| Formula | Symmetry | Case | Theory | Remark | Result | experiment |
|---|---|---|---|---|---|---|
| trigonal CrMoN3V | P3m1, trigonal | - | SevenNet-0 (machine-learned potential) | - | lowest optical phonon frequency at Γ (imaginary shown as negative) 40.79 cm^-1 | - |
| monoclinic BaO11Sb2Ta2 | Cm, monoclinic | - | DFT-PBEsol | - | mean atomic volume 16 Å³ per atom | - |
| orthorhombic ordered Cs1.5Na0.5PdH2 | Amm2, orthorhombic | - | HSE12 | - | calculated VBM–CBM gap 1.1 eV | - |
| tetragonal Ga4Li3Mg | P-4m2, tetragonal | - | PET-OMAD-S (machine-learned potential) | without LO-TO splitting | highest phonon wavenumber at q = 0 (without LO–TO splitting) 348 cm^-1 | - |
| hcp Ni | P63/mmc | +0.75% shear strain between [0001] and [1-100] | LAK | - | DOS within ~0.2 eV of E_F 0.996 states/eV per atom; avg. Fermi velocity v_F 3.801 10⁵ m/s; DOS spin polarization near E_F -74.79 %; largest local magnetic moment (spin contribution) 0.778 Bohr magnetons | unstrained Ni (Fm-3m): ordered moment = 0.62 μB (for Ni, neutron scattering) |
| orthorhombic Fe2GeMnSi | Pmma, orthorhombic | - | DFT-PBEsol | - | mean atomic volume 12 Å³ per atom | - |
| tetragonal NiPt2Ta | I-4m2, tetragonal | - | MACE-MPA-0 (machine-learned potential) | - | formation energy -0.6 eV atom⁻¹ | - |
| monoclinic As3MoPRe | Cm, monoclinic | - | DFT-r2SCAN | - | mean atomic volume 16 Å³ per atom | - |
| triclinic C5H7N11O6 | P-1, triclinic | - | HSE06+D3(BJ) | - | calculated VBM–CBM gap 3.1 eV | - |
| monoclinic InLaSr2Te4 | P2/m, monoclinic | - | DFT-HSE06 | - | calculated VBM–CBM gap 0.5 eV | - |
| hexagonal FeHfSb | P63mc, hexagonal | - | AM05+SOC | - | DOS within ~0.2 eV of E_F 0.729 states/eV per atom; largest local magnetic moment (spin contribution) 0.953 Bohr magnetons; largest absolute orbital contribution to an atom's magnetic moment 0.050 Bohr magnetons | - |
| CsHgAlCl6 | P312 | - | SCAN | - | mean atomic volume 32 Å³ per atom | - |
| orthorhombic InLi2S4Sc | P2221, orthorhombic | - | MACE-MPA-0 (machine-learned potential) | - | mean atomic volume 24 Å³ per atom | - |
| cubic Au2GaMn | Fm-3m, cubic | - | AM05 | - | DOS within ~0.2 eV of E_F 0.425 states/eV per atom; avg. Fermi velocity v_F 7.678 10⁵ m/s; DOS spin polarization near E_F -21.88 %; largest local magnetic moment (spin contribution) 3.863 Bohr magnetons | - |
| monoclinic CoN2O8Sr2 | C2/m, monoclinic | P = 4 GPa | DFT-HSE06 | doubtful: the step to a band edge, which was taken from another method's bands, may not hold here | calculated VBM–CBM gap 3.4 eV | - |
| rhombohedral Cl3GeRb | R-3, rhombohedral | - | DFT-HSE06 | - | calculated VBM–CBM gap 5.2 eV | Cl3GeRb (P21/m): optical gap = 3.9 eV (powder, UV-visible absorption edge) |
| UAsTe | I4/mmm | - | MVS | - | total magnetic moment per atom 0.8 μB per atom | saturation moment per atom = 0.43 μB (magnetization) |
| tetragonal Ag2LiNbSe4 | P-42m, tetragonal | - | DFT-r2SCAN | - | calculated VBM–CBM gap 1.4 eV | - |
| rhombohedral AlAu6 | R-3, rhombohedral | - | DFT-PBEsol | - | mean atomic volume 17 Å³ per atom | - |
| orthorhombic AgAuZn4Zr2 | Amm2, orthorhombic | - | BLYP | - | DOS within ~0.2 eV of E_F 0.497 states/eV per atom | - |
| Ca8Te3SeCl8 | C2/m | - | DFT-r2SCAN | - | m_e* 0.72 m_0 | - |
| tetragonal Cu2NiRh3 | P4mm, tetragonal | - | DFT-PBEsol | - | mean atomic volume 12 Å³ per atom | - |
| cubic InNiSe8Ti4 | F-43m, cubic | in the unit cell of InCr4NiSe8 | PET-OMat-S (machine-learned potential) | - | bulk elastic modulus 83 GPa | - |
| α-PbO2-type H2Mg | - | uniaxial [010] strain of -1.6% | DFT-HSE06 | - | lattice parameter a 4.499 Å; b 5.310 Å; lattice parameter c 4.895 Å; calculated density 1.495 g/cm³; nearest-neighbor distance averaged over all atoms 1.896 Å; d_min(H–first shell) 1.896 Å | H2Mg (Pbcn): a = 4.521, b = 5.438, c = 4.934 Å (295 K, powder diffraction, on the paper's own axes); unstrained H2Mg (tetragonal, P42/mnm): density = 1.45 g/cm³ (298 K) |
| monoclinic Co2Fe5Pd3 | P2/m, monoclinic | - | DFT-PBEsol | - | calculated density 9.620 g/cm³; nearest-neighbor distance averaged over all atoms 2.472 Å; lattice parameter a 4.397 Å; b 2.685 Å; lattice parameter c 10.49 Å; lattice parameter β (conventional cell) 92.86 ° | - |
| trigonal Mg5Se4SnTe2 | P3m1, trigonal | - | rSCAN | doubtful: it includes the strain energy of another functional's geometry | formation energy -1.1 eV atom⁻¹ | - |
| tetragonal As2PdU | P4/nmm, tetragonal | - | r2SCAN-L | - | calculated VBM–CBM gap 0.0 eV | - |
| rhombohedral LiO6Pb2Ti | R3, rhombohedral | - | MS-B86bl | - | DOS within ~0.2 eV of E_F 0.272 states/eV per atom | - |
| cubic SiU3 | Pm-3m, cubic | - | MACE-MPA-0 (machine-learned potential) | - | formation energy -0.2 eV atom⁻¹ | SiU3 (I4/mcm): formation enthalpy = -22 kcal/mol (298 K) |
| monoclinic Cu3PtRuTa | Cc, monoclinic | - | HISS | doubtful: it includes the strain energy of another functional's geometry | energy per atom referenced to the R3m atomic arrangement -10.54 meV/atom | - |
| triclinic C14H8CuP6O2 | P-1, triclinic | P = 3 GPa | rVV10 | - | mean atomic volume 11 Å³ per atom | - |
| tetragonal EuSi2Sn2 | P42mc, tetragonal | - | PBE+U | - | largest local magnetic moment (spin contribution) 6.780 Bohr magnetons | - |